Formula  Symmetry  System  Method  Result  lab value
Mn₃Al₂SiO₁₀(OH)₂  #10  -  r2SCAN+rVV10  density 4.55 g/cm³; cohesive energy 5.44 eV/atom  -
NaCl-type BaSe  -  -  r2SCAN  energy of formation -2.39 eV per atom  formation enthalpy = -89 kcal/mol (298.15 K)
Rh2Si3Bi  P2/m  -  r2SCAN  volume 18.0 Å³ per atom  -
Ge₂S₃F₂  #3  -  r2SCAN+rVV10  calculated band gap 2.15 eV  -
As₂TeS₂  #15  -  optB86b-vdW  volume 25.8 Å³ per atom  -
silver scandium molybdenum oxide (AgScMoO₅)  #33  -  r2SCAN  net moment 0.00 μB per atom  -
strontium sulfide (SrS₂)  #140  -  r2SCAN  density 3.50 g/cm³; cohesive energy 4.19 eV/atom  -
niobium molybdenum oxide (Nb₂MoO₆)  #113  -  r2SCAN  largest atomic moment 0.99 μB; magnetisation 0.00 T; lead of parallel spins over the best other order -39 meV per magnetic atom  -
Ba₄Zn₃Fe₂Ge₃O₁₆  #4  -  r2SCAN  volume 15.4 Å³ per atom  -
Mo2Se5  P1  -  r2SCAN+rVV10  volume 22.1 Å³ per atom  -
bismuth manganese oxide (BiMnO₃)  #14  -  r2SCAN+U  calculated least direct gap 0.65 eV  BiMnO3 (monoclinic distorted perovskite, C2/c): band gap = 0.9 eV (powder, soft X-ray emission and absorption)
iron carbide (Fe₄C)  #178  double counting: fixed, kelvin: 600  r2SCAN+DMFT at 600 K with a fixed double counting  magnetic ions' share of the states at the poorer edge of the gap by DMFT, taken as 0 if there is no gap or a wide band sets it 0.00 %  -